First-principles data

With r2SCAN+rVV10, we obtain for Ba3Zn2P4 (C2/m) a phonon band center of 159 cm⁻¹, a Debye temperature from the mean phonon frequency of 305 K, a maximum phonon gap width Δω_max of 117 cm⁻¹, a zero-point energy (ZPE) of 29.5 meV atom⁻¹ and a specific isochoric heat capacity cv at T = 298 K of 0.317 J/(g K).

Calculations on LaSb3O9 (Cmcm) with r2SCAN meta-GGA yield an average frequency weighted by the La partial VDOS of 117 cm⁻¹, an average frequency weighted by the Sb partial VDOS of 245 cm⁻¹ and an average frequency weighted by the O partial VDOS of 462 cm⁻¹.

Calculations on Ca4SnS5 (I4) with r2SCAN meta-GGA yield an average frequency weighted by the Ca partial VDOS of 179 cm⁻¹, an average frequency weighted by the Sn partial VDOS of 88 cm⁻¹ and an average frequency weighted by the S partial VDOS of 200 cm⁻¹.

Calculations on SrCuSb (P63/mmc) with r2SCAN+rVV10 yield a phonon band center of 118 cm⁻¹, a Debye temperature from the mean phonon frequency of 227 K, a maximum phonon gap width Δω_max of 0 cm⁻¹, a zero-point energy (ZPE) of 22.0 meV atom⁻¹ and a specific isochoric heat capacity cv at T = 298 K of 0.266 J/(g K). Measurements on it find a Debye temperature of 279 K (polycrystal, from elastic constants, from room-temperature ultrasonic sound velocities).

With r2SCAN meta-GGA, we obtain for Sr2PbZrO6 (P21/c) an average frequency weighted by the Sr partial VDOS of 130 cm⁻¹, an average frequency weighted by the Pb partial VDOS of 148 cm⁻¹, an average frequency weighted by the Zr partial VDOS of 229 cm⁻¹ and an average frequency weighted by the O partial VDOS of 367 cm⁻¹.

With r2SCAN meta-GGA, we obtain for Rb3PdH5 (P4/mbm) an average frequency weighted by the Rb partial VDOS of 65 cm⁻¹, an average frequency weighted by the Pd partial VDOS of 103 cm⁻¹ and an average frequency weighted by the H partial VDOS of 894 cm⁻¹.

Calculations on luzonite-type InGa3P4 with r2SCAN meta-GGA yield an average frequency weighted by the In partial VDOS of 132 cm⁻¹, an average frequency weighted by the Ga partial VDOS of 174 cm⁻¹ and an average frequency weighted by the P partial VDOS of 312 cm⁻¹.

With r2SCAN+U, we obtain for Cs2VF4 (I4/mmm) an average frequency weighted by the Cs partial VDOS of 73 cm⁻¹, an average frequency weighted by the V partial VDOS of 250 cm⁻¹ and an average frequency weighted by the F partial VDOS of 236 cm⁻¹.

With r2SCAN meta-GGA, we obtain for La2YScO6 (P21/c) an average frequency weighted by the La partial VDOS of 127 cm⁻¹, an average frequency weighted by the Y partial VDOS of 206 cm⁻¹, an average frequency weighted by the Sc partial VDOS of 287 cm⁻¹ and an average frequency weighted by the O partial VDOS of 363 cm⁻¹.

Calculations on Cu2MgSiTe3S (Cm) with r2SCAN+rVV10 yield an average frequency weighted by the Cu partial VDOS of 121 cm⁻¹, an average frequency weighted by the Mg partial VDOS of 226 cm⁻¹, an average frequency weighted by the Si partial VDOS of 328 cm⁻¹, an average frequency weighted by the Te partial VDOS of 114 cm⁻¹ and an average frequency weighted by the S partial VDOS of 261 cm⁻¹.

With r2SCAN meta-GGA, we obtain for arsenopyrite FeAsS an average frequency weighted by the Fe partial VDOS of 295 cm⁻¹, an average frequency weighted by the As partial VDOS of 203 cm⁻¹ and an average frequency weighted by the S partial VDOS of 352 cm⁻¹.

Calculations on Zn2SnSiP4 (I-4) with r2SCAN meta-GGA yield an average frequency weighted by the Zn partial VDOS of 151 cm⁻¹, an average frequency weighted by the Sn partial VDOS of 142 cm⁻¹, an average frequency weighted by the Si partial VDOS of 351 cm⁻¹ and an average frequency weighted by the P partial VDOS of 307 cm⁻¹.

Calculations on BaRhRuO6 (P312) with r2SCAN meta-GGA yield an average frequency weighted by the Ba partial VDOS of 85 cm⁻¹, an average frequency weighted by the Rh partial VDOS of 256 cm⁻¹, an average frequency weighted by the Ru partial VDOS of 256 cm⁻¹ and an average frequency weighted by the O partial VDOS of 425 cm⁻¹.

With r2SCAN meta-GGA, we obtain for Cu2SiTe2Se (Cmc21) an average frequency weighted by the Cu partial VDOS of 125 cm⁻¹, an average frequency weighted by the Si partial VDOS of 303 cm⁻¹, an average frequency weighted by the Te partial VDOS of 119 cm⁻¹ and an average frequency weighted by the Se partial VDOS of 147 cm⁻¹.

Calculations on La2P3N7 (C2/c) with r2SCAN meta-GGA yield an average frequency weighted by the La partial VDOS of 136 cm⁻¹, an average frequency weighted by the P partial VDOS of 565 cm⁻¹ and an average frequency weighted by the N partial VDOS of 606 cm⁻¹.

Calculations on MgSnF6 (R-3) with r2SCAN meta-GGA yield an average frequency weighted by the Mg partial VDOS of 343 cm⁻¹, an average frequency weighted by the Sn partial VDOS of 225 cm⁻¹ and an average frequency weighted by the F partial VDOS of 312 cm⁻¹.

With r2SCAN meta-GGA, we obtain for PdSiF6 (R-3) an average frequency weighted by the Pd partial VDOS of 158 cm⁻¹, an average frequency weighted by the Si partial VDOS of 555 cm⁻¹ and an average frequency weighted by the F partial VDOS of 364 cm⁻¹.

With r2SCAN meta-GGA, we obtain for K5Pr4Si4O16F (I-4) an average frequency weighted by the K partial VDOS of 158 cm⁻¹, an average frequency weighted by the Pr partial VDOS of 141 cm⁻¹, an average frequency weighted by the Si partial VDOS of 591 cm⁻¹, an average frequency weighted by the O partial VDOS of 451 cm⁻¹ and an average frequency weighted by the F partial VDOS of 215 cm⁻¹.

With r2SCAN+rVV10, we obtain for NiPt2Se6 (C2/m) an average frequency weighted by the Ni partial VDOS of 239 cm⁻¹, an average frequency weighted by the Pt partial VDOS of 146 cm⁻¹ and an average frequency weighted by the Se partial VDOS of 168 cm⁻¹.

With r2SCAN+U, we obtain for double perovskite Ca2FeTaO6 an average frequency weighted by the Ca partial VDOS of 211 cm⁻¹, an average frequency weighted by the Fe partial VDOS of 248 cm⁻¹, an average frequency weighted by the Ta partial VDOS of 180 cm⁻¹ and an average frequency weighted by the O partial VDOS of 421 cm⁻¹.

Calculations on Nb2PdSe2S4 (C2/m) with r2SCAN+rVV10 yield an average frequency weighted by the Pd partial VDOS of 146 cm⁻¹, an average frequency weighted by the Nb partial VDOS of 204 cm⁻¹, an average frequency weighted by the Se partial VDOS of 162 cm⁻¹ and an average frequency weighted by the S partial VDOS of 276 cm⁻¹.

With r2SCAN meta-GGA, we obtain for Bi5CuS8 (C2) an average frequency weighted by the Bi partial VDOS of 72 cm⁻¹, an average frequency weighted by the Cu partial VDOS of 101 cm⁻¹ and an average frequency weighted by the S partial VDOS of 203 cm⁻¹.

Calculations on fluorite CdF2 with r2SCAN meta-GGA yield an average frequency weighted by the Cd partial VDOS of 133 cm⁻¹ and an average frequency weighted by the F partial VDOS of 271 cm⁻¹.

With r2SCAN+U, we obtain for Ca3Co(SeO3)4 (I41/a) an average frequency weighted by the Ca partial VDOS of 200 cm⁻¹, an average frequency weighted by the Co partial VDOS of 205 cm⁻¹, an average frequency weighted by the Se partial VDOS of 250 cm⁻¹ and an average frequency weighted by the O partial VDOS of 420 cm⁻¹.

Calculations on SrCu4Sn2 (I4/mcm) with r2SCAN meta-GGA yield an average frequency weighted by the Sr partial VDOS of 106 cm⁻¹, an average frequency weighted by the Cu partial VDOS of 133 cm⁻¹ and an average frequency weighted by the Sn partial VDOS of 122 cm⁻¹.

With r2SCAN+U, we obtain for ZrTiF6 (R-3m) an average frequency weighted by the Zr partial VDOS of 247 cm⁻¹, an average frequency weighted by the Ti partial VDOS of 262 cm⁻¹ and an average frequency weighted by the F partial VDOS of 261 cm⁻¹.

Calculations on LiYP4O12 (C2/c) with r2SCAN meta-GGA yield an average frequency weighted by the Li partial VDOS of 394 cm⁻¹, an average frequency weighted by the Y partial VDOS of 175 cm⁻¹, an average frequency weighted by the P partial VDOS of 645 cm⁻¹ and an average frequency weighted by the O partial VDOS of 535 cm⁻¹.

With r2SCAN+U, we obtain for BaY2NiO5 (Immm) an average frequency weighted by the Ba partial VDOS of 94 cm⁻¹, an average frequency weighted by the Y partial VDOS of 196 cm⁻¹, an average frequency weighted by the Ni partial VDOS of 231 cm⁻¹ and an average frequency weighted by the O partial VDOS of 371 cm⁻¹.

Calculations on NaBaIrH6 (F-43m) with r2SCAN meta-GGA yield an average frequency weighted by the Na partial VDOS of 112 cm⁻¹, an average frequency weighted by the Ba partial VDOS of 100 cm⁻¹, an average frequency weighted by the Ir partial VDOS of 109 cm⁻¹ and an average frequency weighted by the H partial VDOS of 1108 cm⁻¹.

Calculations on triclinic Mg2B2O5 with r2SCAN meta-GGA yield an average frequency weighted by the Mg partial VDOS of 327 cm⁻¹, an average frequency weighted by the B partial VDOS of 911 cm⁻¹ and an average frequency weighted by the O partial VDOS of 530 cm⁻¹.

With r2SCAN meta-GGA, we obtain for Zr2Pt2GaBi (I-42d) an average frequency weighted by the Zr partial VDOS of 180 cm⁻¹, an average frequency weighted by the Pt partial VDOS of 116 cm⁻¹, an average frequency weighted by the Ga partial VDOS of 156 cm⁻¹ and an average frequency weighted by the Bi partial VDOS of 112 cm⁻¹.

With r2SCAN meta-GGA, we obtain for baghdadite (Ca3ZrSi2O9) an average frequency weighted by the Ca partial VDOS of 214 cm⁻¹, an average frequency weighted by the Zr partial VDOS of 223 cm⁻¹, an average frequency weighted by the Si partial VDOS of 597 cm⁻¹ and an average frequency weighted by the O partial VDOS of 463 cm⁻¹.